Simulation summary

| Crystal | Symmetry | Case | observed | Theory | Remark | Result |
|---|---|---|---|---|---|---|
| ZrTaN2 | R-3m | at 6 GPa | - | PBEsol | - | electronic density of states near the Fermi level (within about 0.2 eV) 0.342 states/eV per atom; avg. Fermi velocity vF 9.659 10⁵ m/s |
| CrNb2Ba3O9 | P-3m1, trigonal | - | - | PBE+U | - | lattice parameter along the a axis 5.798 angstrom; length of lattice vector c 7.106 angstrom |
| SnSSe | - | two-dimensional (2D) nanosheet, uniaxially strained in-plane by +1.5%, normal to a shortest lattice vector | - | vdW-DF2 | doubtful | electron affinity χ 6.19 eV |
| NbBiSr2O6 | P4/mmm, tetragonal | - | - | PBE | - | enthalpy of formation -2.25 eV atom⁻¹ |
| ordered Hg0.25Zn0.75S | P-4m2, tetragonal | - | - | PBE+D3(BJ) | - | calculated minimum direct band gap 1.336 eV |
| Ga2Co3Mn3 | P-4m2, tetragonal | - | - | revTPSS | - | magnetization M 1.62 μB/atom |
| rutile-type ZrO2 | P42/mnm | -2.4% biaxial strain in the (100) plane | unstrained ZrO2 (P21/c): volume 11.72 Å³/atom (diffraction) | PBE | - | volume per atom 12.8 Å³/atom |
| Sn2PbCaO6 | P4mm, tetragonal | - | - | SevenNet-l3i5 (machine-learned potential) | - | frequency of the lowest Γ-point optical mode (negative values denote imaginary frequencies) -42.10 cm^-1 |
| InGaAlP3 | P3m1 | on the lattice of InGaAlAs3 | - | B3LYP | - | calculated minimum direct band gap 1.750 eV |
| InSc4YN6 | Cm, monoclinic | - | - | PBEsol | - | bulk elastic modulus 196 GPa |
| CsGeBrCl2 | P4/mmm, tetragonal | - | - | PBEsol | without LO-TO splitting | top zone-centre optical mode 101 cm^-1 |
| LiLa2TaO6 | P21/c | -2% biaxial strain in the (001) plane | - | PBEsol | - | volume per atom 12.4 Å³/atom |
| NiFeO2 | P4/mmm, tetragonal | - | - | LDA | doubtful: it includes the strain energy of another functional's geometry | ΔE vs. R-3m order -30.12 meV per atom |
| LuYO3 | P3m1, trigonal | - | - | PBE | - | static k value 21.3 |
| Mo3TaC4 | Cmmm, orthorhombic | keeping the TaNb3C4 lattice | - | PBEsol | - | electronic density of states near the Fermi level (within about 0.2 eV) 0.600 states/eV per atom |
| VTaSe5 | I4mm, tetragonal | - | - | PBE | - | enthalpy of formation -0.24 eV atom⁻¹ |
| MoRuN2 | P-3m1, trigonal | - | - | PBE | - | electronic density of states near the Fermi level (within about 0.2 eV) 0.866 states/eV per atom |
| Zr2InCsO6 | P4/mmm, tetragonal | - | - | PBE | - | calculated density 5.969 g/cm3; average nearest-neighbor distance 2.229 angstrom; lattice parameter along the a axis 4.215 angstrom; length of lattice vector c 8.238 angstrom; average distance from the Zr site to its 6 nearest neighbors 2.106 angstrom |
| ordered Mg0.5Zn0.5Al2O4 | F-43m, cubic | - | - | PBEsol | - | volume per atom 9.5 Å³/atom |
| ordered PbHf0.5Ti0.5O3 | Fm-3m, cubic | biaxially strained by +2.25% in the (001) plane, cell otherwise fixed | - | r2SCAN | - | calculated minimum direct band gap 2.830 eV |
| ordered CdS0.8Se0.2 | R3m, rhombohedral | biaxially strained by +1.6% in the (10-10) plane | - | PBEsol | - | strain-induced change in total energy 2.862 meV per atom; mean in-plane normal stress in the tension-positive convention 1.253 GPa |
| ordered Ge0.5Sn0.5I2 | - | two-dimensional (2D) nanosheet, in-plane strain: -0.75%, biaxial | - | HSE06+D3(BJ) | - | calculated bandgap energy 2.55 eV |
| MoTi3Si3Ge | Pmm2, orthorhombic | biaxially strained by +1.6% in the (100) plane | - | LDA | - | electronic density of states near the Fermi level (within about 0.2 eV) 0.629 states/eV per atom |
| ordered CuSn0.5Ge0.5O3 | R3, rhombohedral | - | - | PET-OMat-S (machine-learned potential) | without LO-TO splitting | top zone-centre optical mode 626 cm^-1 |